ordered Ta0.5Nb2.5Sn (P-4m2, No. 115) by r2SCAN -> DOS(EF) 1.18 per eV per atom
AgBiIn2 (R3m, No. 160) by r2SCAN+rVV10 -> N(EF) including spin-orbit coupling 0.38 per eV per atom
Cs3KAg2F9 (P-3m1) by r2SCAN -> formation energy from the elements -2.3 eV atom⁻¹
CGeHf2 (P63/mmc, No. 194) by r2SCAN -> shortest Hf–C bond length 2.28 Å, shortest Hf–Ge bond length 2.85 Å
Ni4Sb3As (P-6m2) by r2SCAN -> formation energy from the elements -0.2 eV atom⁻¹
B-type diterbium trioxide by r2SCAN -> rigidity modulus 68.4 GPa, Young modulus 179 GPa, Poisson's ratio ν 0.31, mass per unit volume 8.70 g/cm3, hydrostatic bulk modulus 153 GPa, elastic anisotropy (universal index) 0.89 [expt.: density 8.561 g/cm³ (monoclinic), bulk modulus 133 GPa (powder, synchrotron XRD)]
Au3FrK2Sb2 (R-3m, No. 166) by r2SCAN+rVV10 -> shortest Au–Sb bond length 2.67 Å, shortest K–K distance 3.46 Å, shortest Fr–Sb bond length 4.03 Å
Cs2H2S4Th (P-1, No. 2) by r2SCAN+rVV10 -> avg. Bader charge (Cs) 0.82 e, avg. Bader charge (Th) 2.37 e, avg. Bader charge (H) -0.05 e, avg. Bader charge (S) -0.98 e
Cu3InPd12 (P4/mmm, No. 123) by r2SCAN -> DOS(EF) 0.99 per eV per atom
AlKLi4O4 (P21/c, No. 14) by r2SCAN -> rigidity modulus 42.4 GPa, Young modulus 105 GPa, Poisson's ratio ν 0.24, mass per unit volume 2.40 g/cm3, hydrostatic bulk modulus 65.5 GPa, elastic anisotropy (universal index) 0.76
Ni4PdTa (F-43m, No. 216) by r2SCAN -> Vzz(Ta) 0.00 ×10²¹ V/m², Vzz(Ni) -0.91 ×10²¹ V/m², electric field gradient asymmetry η at the nickel nucleus 0.00, absolute value of eQV_zz/h at the nickel nucleus 3.58 MHz, highest Ni NQR frequency 1.79 MHz, Vzz(Pd) 0.00 ×10²¹ V/m²
O6PtSbSr2 (C2/m, No. 12) by r2SCAN -> volume 14 Å³/atom
Cu4Ge2Sc3Si2 (Immm, No. 71) by r2SCAN -> Sc 3d projected DOS at the Fermi level (states/eV per Sc atom) 0.32, Cu 3d projected DOS at the Fermi level (states/eV per Cu atom) 0.069, Ge 4s projected DOS at the Fermi level (states/eV per Ge atom) 0.004, Ge 4p projected DOS at the Fermi level (states/eV per Ge atom) 0.074, Si 3p projected DOS at the Fermi level (states/eV per Si atom) 0.20
La2IrGa7 (P-4m2) by r2SCAN -> n(La 5d) per atom summed over filled states 2.1, lanthanum 5d band centre (filled states only, Fermi level at zero) -2.61 eV, n(La 4f) per atom summed over filled states 0.2, lanthanum 4f band centre (filled states only, Fermi level at zero) -1.66 eV, n(Ir 5d) per atom summed over filled states 8.1, iridium 5d band centre (filled states only, Fermi level at zero) -2.39 eV
O24P6Ti3V2W (R3, No. 146) by r2SCAN+U -> VB1–VB2 splitting in the spin channel of the VBM 0.22 eV, energy separation between the spin-up and spin-down valence-band maxima 0.18 eV
Cs2K2O6Pu (C2/m, No. 12) by r2SCAN -> formation energy from the elements -2.0 eV atom⁻¹
Hf2PS2 (R-3m, No. 166) by r2SCAN+rVV10 -> N(EF) including spin-orbit coupling 0.27 per eV per atom, atomisation energy per atom including spin-orbit effects 6.09 eV atom⁻¹
Hf2MoAl (P4/mmm) by r2SCAN -> optical absorption per unit volume of a small spherical particle in water between 400 and 700 nm 8.7 μm²/μm³, optical absorption per unit volume of a small spherical particle in water between 700 and 1350 nm 5.2 μm²/μm³
Pd3SnSr3 (Cmcm, No. 63) by r2SCAN -> interband contribution to ε2 at 3 eV 6.9, interband contribution to ε2 at 5 eV 3.7
Cr3NSn (P-4m2, No. 115) by r2SCAN -> rigidity modulus 45.4 GPa, Young modulus 120 GPa, Poisson's ratio ν 0.33, mass per unit volume 6.92 g/cm3, hydrostatic bulk modulus 116 GPa, elastic anisotropy (universal index) 0.60
Hf3NiIr2ZnAl2 (Amm2) by r2SCAN -> CIELAB lightness 76, color coordinate a* 3, b* value -3, C* (CIELAB color) 4
C14 Laves phase BaNa2 by r2SCAN -> formation energy from the elements 0.0 eV atom⁻¹
Ni2O6Pa (C2/m, No. 12) by r2SCAN+U -> modulus of the Ni atomic spin moment with SO coupling 0.74 Bohr magnetons, total spin mag. moment incl. SO coupling 1.01 μB per formula unit
Co8La3Mn (R3m, No. 160) by r2SCAN -> shortest Co–Co distance 2.45 Å, shortest Mn–Co bond length 2.86 Å, shortest La–Co bond length 2.93 Å
O5Pu2Se2Ti2 (I4/mmm, No. 139) by r2SCAN -> real part of the dielectric function at 633 nm 6.2, imaginary part of the relative permittivity at 633 nm 2.6
V5GaSi2 (I4/mcm) by r2SCAN -> real part of the dielectric function at 633 nm 1.6, imaginary part of the relative permittivity at 633 nm 22
RbPbBiO3 (P21/m) by r2SCAN -> formation energy from the elements -1.4 eV atom⁻¹
ordered Sr0.5Ca0.5S (R-3m, No. 166) by HSE06 -> calculated electronic band gap 3.4 eV
C7H11NO5 (P-1, No. 2) by r2SCAN+rVV10 -> elastic stiffness constant C24 -2.9 GPa, elastic stiffness constant C25 1.2 GPa, elastic stiffness constant C26 1.4 GPa, elastic stiffness constant C34 -8.1 GPa, elastic stiffness constant C35 -3.5 GPa, elastic stiffness constant C36 2.3 GPa
Cl12NiRb4Sb (Cmmm, No. 65) by HSE06 -> calculated Eg (with SOC) 1.20 eV
MnRuAs (P-62m) by r2SCAN -> interband contribution to ε2 at 3 eV 20, interband contribution to ε2 at 5 eV 8.6
Cr3O8 (Pnnm) by r2SCAN+U -> formation energy from the elements -1.7 eV atom⁻¹